DFT results

Within rev-vdW-DF2, PtSCl$_2$ (space group P$\bar{1}$, #2) (+2.4% biaxial strain in the (100) plane) is found to have a cell volume per atom of 23 Å^3/atom. As measured, CaZnGe2O6 (C2/c) has a volume of 12.01 Å³/atom (298 K, diffraction). Within HSE06, CaZnGe2O6 (space group R-3) is found to have a cell volume per atom of 12 Å^3/atom. Al3InS4F4 (space group P3m1) was studied in r2SCAN+D3(BJ), where its cell volume per atom equals 20 Å^3/atom. When UGa (Cmcm) is measured, the volume is 21.03 Å³/atom (diffraction). UGa (space group P$\bar{6}$m2, #187) was studied in r2SCAN (remark: doubtful), where its cell volume per atom equals 19 Å^3/atom. Within r2SCAN, Cu2Al5 (space group R-3m) is found to have a cell volume per atom of 14 Å^3/atom. Experimentally, C2H8N2 (P21/c) at ambient pressure has a volume of 6.74 Å³/atom (296 K, diffraction). C2H8N2 (space group P21/c) (at 3 GPa) was studied in rVV10, where its cell volume per atom equals 6 Å^3/atom. W$_2$CoPd$_2$Si$_4$ (space group P3m1, #156) was studied in HSE06, where its cell volume per atom equals 15 Å^3/atom. Within PET-OMat-S (machine-learned potential), Mg$_2$RhAl (space group P6$_3$/mmc, #194) is found to have a cell volume per atom of 18 Å^3/atom.